Computed values

Within HSE06, BaBiCdH (P3m1) is found to have a calculated smallest direct gap of 0.871 eV. Within HSE06, Na3GaP2O8 (C2/m) is found to have a calculated smallest direct gap of 6.442 eV. Within evGW0@r²SCAN, O7Si2SrTi (Cmcm) (under uniaxial strain of +1.5% in the [001] direction) is found to have a calculated smallest direct gap of 7.665 eV. BaSr3O4 (Pm-3m) was studied in LDA+SOC, where its calculated smallest direct gap equals 2.019 eV. Within r²SCAN, K3AgBr2 (I4/mmm) is found to have a calculated smallest direct gap of 2.168 eV. As measured, MgSiAs2 (I-42d) has a band gap of 1.83 eV. Within B1WC, chalcopyrite magnesium silicon arsenide (I-42d) is found to have a calculated smallest direct gap of 1.896 eV. SeTe2 (P1) was studied in HSE06+D3 (remark: doubtful: the cells may differ in a second way, such as a distortion that only some of them made, so their differences needn't come from the stated change), where its calculated smallest direct gap equals 1.219 eV. Lu2Ag2Se3S (Cm) (at 2 GPa) was studied in HSE06, where its calculated smallest direct gap equals 2.605 eV.